Within PBEsol, MnFeGe2 [P4/mmm] is found to have a cell parameter a of 2.880 angstrom, a lattice constant c of 5.760 angstrom, a density of 8.900 g/cm^3, an average nearest-neighbor distance ⟨d_NN⟩ of 2.493 angstrom, a minimum distance from Mn to its nearest neighbors of 2.497 angstrom and a distance from Mn to its farthest first-shell neighbor of 2.497 angstrom.

SnIn2S [I-42d] (+4.5% biaxial strain in the (001) plane) was studied in r2SCAN, where its average volume per atom equals 32.1 Å3/atom.

K3AsS4 [I-43m] (on the lattice of Rb3AsS4) was studied in PBEsol, where its directional harmonic mean hole mass ⟨1/m_h*⟩⁻¹ equals 1.645 m₀.

V4N [Pm-3m] (+1% biaxial strain in the (110) plane) was studied in PBEsol, where its density of states within about 0.2 eV of the Fermi energy equals 1.180 states/eV per atom, its E_strained − E_unstrained equals -0.452 meV/atom and its average of the two in-plane principal stresses (tension taken as positive) equals -0.481 GPa.

Within r2SCAN+D3(BJ), C3H5ClN2O [P21/c] is found to have an effective mass of electrons of 2.04 m₀.

Within PBEsol, Ni5Pt3Mn2 [P4/mmm] is found to have a density of states within about 0.2 eV of the Fermi energy of 1.340 states/eV per atom, a spin polarization near the Fermi level of -8.51 % and a maximum spin magnetic moment on a single atom of 3.274 μ_B.

Within rVV10, C2H3N [P21/c] (at 6 GPa) (remark: without LO-TO splitting) is found to have a maximum zone-center phonon frequency (no LO-TO splitting) of 3089 cm^-1. Experiment gives C2H3N (P21/c) at ambient pressure a highest zone-centre phonon of 3000 cm⁻¹ (81 K, infrared transmission).

Ir8Ge [I4/mmm] (+1% biaxial strain in the (110) plane) was studied in r2SCAN, where its density of states within about 0.2 eV of the Fermi energy equals 1.146 states/eV per atom, its E_strained − E_unstrained equals 3.152 meV/atom and its average of the two in-plane principal stresses (tension taken as positive) equals 3.560 GPa.